Calculated properties

crystal & symmetry & case & theory & remark & top zone-centre optical mode [1/cm] & lab value \\
\hline
SrPdSb & No. 187 & +3% uniaxial strain along [1-100], other dimensions held & PET-OMAD-S (machine-learned potential) & without LO-TO splitting & 176 & - \\
CO₂ & No. 62 & - & rVV10 & without LO-TO splitting & 2320 & CO2 (alpha-CO2 (cubic), Pa-3): highest zone-centre phonon = 2344 cm⁻¹ (film, 65 K, infrared transmission spectroscopy) \\